Calculated properties

GGA-PBE gives zinc arsenide (Zn3As2) in Ia-3 (+2% biaxial strain in the (001) plane) a mean atomic volume of 21.6 A^3/atom. In the lab, unstrained Zn3As2 (Pn-3m) shows a volume of 19.61 Å³/atom (diffraction). PET-OMAD-S (machine-learned potential) gives AgBiO12V4 in P-1 (-1.5% uniaxial strain along [010]) a mean atomic volume of 14.8 A^3/atom. GGA-PBE predicts that lithium indium diselenide (LiInSe2) in I4/mcm has a mean atomic volume of 24.4 A^3/atom. GGA-PBE predicts that ordered Hf0.5Zr0.5N in P4/mmm (-0.8% biaxial strain in the (001) plane) has a mean atomic volume of 11.9 A^3/atom. r²SCAN gives fcc tantalum a mean atomic volume of 18.7 A^3/atom. Experiment gives Ta (P-421m) a volume of 18.41 Å³/atom (diffraction). GGA-PBE gives CaCdCo4O8 in F-43m a mean atomic volume of 10.8 A^3/atom. r²SCAN gives Al10NbW in R-3 a mean atomic volume of 15.5 A^3/atom. PET-MAD-S 1.6 (machine-learned potential) gives Be3O4Zn in I-42m a mean atomic volume of 7.9 A^3/atom. CHGNet 0.3.0 (machine-learned potential) predicts that barium iron niobate (Ba2FeNbO6) in P4/mmm (at 7.5 GPa) has a mean atomic volume of 13.3 A^3/atom. GGA-PBEsol predicts that As4Mg3Ni3 in P-43m has a mean atomic volume of 18.0 A^3/atom. PBE+U predicts that Y2CoTiO6 in P21/c has a mean atomic volume of 11.6 A^3/atom. LDA gives V6PN2 in P-31m (P-31m order with 33% unlike pairs) a mean atomic volume of 11.2 A^3/atom. Stillinger-Weber (force field) gives ordered ZnSe0.5Te0.5 in R3m a mean atomic volume of 25.6 A^3/atom. MACE-MPA-0 (machine-learned potential) gives AlCoCu in F-43m (+1% biaxial strain in the (111) plane) a mean atomic volume of 14.3 A^3/atom. r²SCAN gives ordered In0.5Ga0.5As in P3m1 (-0.8% biaxial strain in the (0001) plane) a mean atomic volume of 25.3 A^3/atom. PET-OMAD-S (machine-learned potential) gives HfMoN2 in C2/m a mean atomic volume of 10.8 A^3/atom. MACE-MPA-0+D3(BJ) (machine-learned potential) predicts that Al3AsIn3Sb5 in Pmm2 (+2% biaxial strain in the (001) plane) has a mean atomic volume of 30.9 A^3/atom. GGA-PBE gives BaHf2O6Sr in P4/mmm (at 9 GPa) a mean atomic volume of 13.8 A^3/atom. r²SCAN predicts that cubic yttrium oxyfluoride in F-43m has a mean atomic volume of 13.0 A^3/atom. Measurements on YOF (R-3m) find a volume of 13.10 Å³/atom (diffraction). MACE-MPA-0 (machine-learned potential) predicts that H2O4YYb in Pm has a mean atomic volume of 11.2 A^3/atom. rev-vdW-DF2 gives Bi2GeSb2Te7 in P-3m1 (+2% biaxial strain in the (0001) plane) a mean atomic volume of 33.2 A^3/atom. GGA-PBE predicts that CdLu2S4 in Fd-3m (-0.8% biaxial strain in the (001) plane) has a mean atomic volume of 24.4 A^3/atom. When unstrained CdLu2S4 (Fd-3m) is measured, the volume is 23.41 Å³/atom (diffraction). vdW-DF2 predicts that ZrTiVN in P-6m2 has a mean atomic volume of 15.2 A^3/atom. GFN1-xTB (tight binding) predicts that SnSiGe2 in Fmm2 (+1% biaxial strain in the (001) plane) has a mean atomic volume of 26.8 A^3/atom.